Computed values

compound  space group  case  functional  remark  result  observed
Au5In2Sb2  P-3m1, No. 164  (0001) facet, slab thickness = 13.6 Å  r²SCAN  -  work function 4.75 eV  -
Sn2Ge2SSe7  P3m1, No. 156  neutral vacant Se site (Va_{Se}) (site 6 of 7), supercell size: 36 atoms, reference: pure elements  SevenNet-l3i5+D3(BJ) (machine-learned potential)  -  defect formation energy 1.03 eV  -
ZnCd3Hg2S6  P1, No. 1  -  HSE06  -  elastic Debye temperature 219.0 K  -
AgCuAl6  Fm-3m  neutral O interstitial, 32-atom cell  r2SCAN+rVV10  -  density of states within about 0.4 eV of the Fermi level 0.338 states/eV per atom  -
CaPdCuZn  R3m, No. 160  -  SOGGA  -  density of states within about 0.4 eV of the Fermi level 0.421 states/eV per atom  -
aluminium monoxycarbide  P-4m2, No. 115  neutral vacant O site (Va_{O}), supercell size: 32 atoms, reference: pure elements  SevenNet-l3i5 (machine-learned potential)  -  defect formation energy 6.42 eV  -
zeta-V4C3  -  -  BEEF-vdW  doubtful: it includes the strain energy of another functional's geometry  energy of formation -0.51 eV per atom  -
ordered PbS0.5Se0.5  Pmmm, No. 47  Sb substituting for Se (Sb_{Se}) (site 2 of 2), 1 out of 6  HSE06  -  calculated gap between filled and empty levels 0.000 eV  -
trilead tetraoxide  Pbam, No. 55  Ir substituting for Pb (Ir_{Pb}) (site 1 of 2), 1 out of 12  HISS  doubtful: the step to a band edge, which was taken from another method's bands, may not hold here  calculated widest gap near the Fermi level 1.643 eV; calculated gap between filled and empty levels 1.643 eV  undoped Pb3O4 (P42/mbc): band gap = 2.1 eV (powder, optical)
Zn2ZrF8  C2/m  (001) surface, 8.5 Å film  r²SCAN  -  electron affinity 3.05 eV  -
SrY2Ag2Al7  C2/m  neutral Sr interstitial, 36-atom cell  r2SCAN+SOC  -  density of states within about 0.4 eV of the Fermi level 0.327 states/eV per atom  -
Hf5Mn4Ga  P4/mmm, No. 123  (110) facet, slab thickness = 4.5 Å  PBEsol  -  surface energy 2.09 J/m²  -